Calculated properties

Cs₆NiSi₂S₈ in P1̄, #2 / r²SCAN+rVV10 / atomic volume: 33 Å³/atom
ZrRh6In5 in Cmmm / r2SCAN meta-GGA / atomic volume: 17 Å³/atom
Ba2Pd6BiSb in C2/m / r²SCAN+rVV10 / atomic volume: 24 Å³/atom
BaCaPt₂Zn₂ in P3̄m1, #164 / r2SCAN meta-GGA / atomic volume: 23 Å³/atom
RbCuMnBr₆ in C2, #5 / r²SCAN+U+rVV10 / atomic volume: 32 Å³/atom
Zr₆FeNi in Amm2, #38 / r2SCAN meta-GGA / atomic volume: 20 Å³/atom
C₈H₁₀N₄O₂ in P1̄, #2 / r²SCAN+rVV10 / atomic volume: 9 Å³/atom; vs measured: volume 9.68 Å³/atom (diffraction)
Y₂PdAu₃Ge₄ in P4̄m2, #115 / r2SCAN meta-GGA / atomic volume: 20 Å³/atom